Simulation summary

compound & space group & lab value & method & V/N [Å^3/atom] \\
\hline
C10H16Cl2N2O4 & P21/c & - & r²SCAN+rVV10 & 9.5 \\
KAcTiO4 & No. 129 & - & DFT-r2SCAN & 14.8 \\
Rb4Nb2Si8O23 & P-1 & - & DFT-r2SCAN & 14.8 \\
ScCo2SiC & Cmcm & - & DFT-r2SCAN & 11.9 \\
Ba2PaP3 & C2/m & - & r²SCAN+rVV10 & 29.7 \\
Y2Rh4Zn2B & No. 139 & - & DFT-r2SCAN & 15.5 \\
HfPdGa2 & Cmcm & - & DFT-r2SCAN & 16.4 \\
Ba2PdZn3Ge4 & P-4m2 & - & DFT-r2SCAN & 21.5 \\
PdPtCu2 & No. 65 & - & DFT-r2SCAN & 13.3 \\
Ba2SmInSe5 & No. 36 & volume = 29.67 Å³/atom (153 K, diffraction) & r²SCAN+rVV10 & 30.1 \\
Tl2AcS8 & No. 12 & - & r²SCAN+rVV10 & 26.2 \\
Fe7Ni5P4 & No. 1 & - & DFT-r2SCAN & 11.1 \\
RhPt3Sn & Cmcm & - & DFT-r2SCAN & 15.8 \\
Y3CoNi & No. 12 & - & DFT-r2SCAN & 22.9 \\
CaGeS2 & Pmc21 & - & DFT-r2SCAN & 21.2 \\
Ba2Au2Sn & No. 71 & - & DFT-r2SCAN & 30.5 \\
ErNiAl4 & No. 63 & - & DFT-r2SCAN & 16.8 \\
GdIn & No. 47 & GdIn (P4/mmm): volume = 26.70 Å³/atom (diffraction) & DFT-r2SCAN & 26.9 \\
ThNp2F11 & No. 72 & - & r²SCAN+U & 18.3 \\
MnPtF6 & No. 148 & volume = 13.30 Å³/atom (diffraction) & r²SCAN+U & 13.2 \\
Cs2RbBi & No. 194 & - & r²SCAN+rVV10 & 53.9 \\
Yb2Pd2In & P4/mbm & - & DFT-r2SCAN & 21.8 \\
RhRuO4 & No. 65 & - & DFT-r2SCAN & 10.4 \\
Ti5Ir4Ga & No. 123 & - & DFT-r2SCAN & 15.1 \\